When C49 zirconium disilicide is calculated with HSE12s+SOC, the volume is 16.5 Å³/atom. In experiments on ZrSi2 (Cmcm), the volume is 16.79 Å³/atom (diffraction).
When ordered Mg0.2Zn0.8Te0.4Se0.6 (P1, #1) is calculated with DFT (PBEsol), the lattice constant a is 5.880 Å, the lattice constant b is 7.168 Å, the lattice constant c is 7.187 Å, the density is 5.108 g/cm³ and the mean distance to the nearest neighbour is 2.496 Å.
When ordered Cs2S0.5Se0.5 (P4/mmm, #123) is calculated with DFT (PBEsol) (remark: doubtful), the hole mass (harmonic mean over directions) is 1.991 m_e.
When Ti2AuNi3Al2 (P-4m2, #115) is calculated with DFT (PBEsol), the density of states within about 0.2 eV of the Fermi level is 0.789 states/eV per atom.
When BaBe2PAs (I4mm, #107) is calculated with HSE06 hybrid DFT, the calculated band gap is 0.73 eV.
We ran r2SCAN+rVV10 on Ta10VCr (C2/m, #12) and found that its density of states within about 0.4 eV of the Fermi level is 1.220 states/eV per atom.
We ran DFT (PBEsol) on Mg2SeTe (I-42d) (-2.4% biaxial strain in the (001) plane) and found that its static permittivity is 7.7.
When In3GaAs3Sb (R3m) is calculated with r2SCAN+SOC, the volume is 28.6 Å³/atom.
When MgAg2SnSe4 (I-42m) is calculated with HSEsol, the calculated band gap is 0.92 eV.
We ran DFT (PBEsol) on Hf3TiRh2 (P4mm) (-0.75% biaxial strain in the (001) plane) (remark: without LO-TO splitting) and found that its top optical phonon is 268 cm-1.
We ran HSE06 hybrid DFT on AgYSSe (R3m) and found that its calculated band gap is 2.71 eV.
We ran PET-OMAD-S (machine-learned potential) on In2PAs (I-42d) and found that its volume is 26.8 Å³/atom.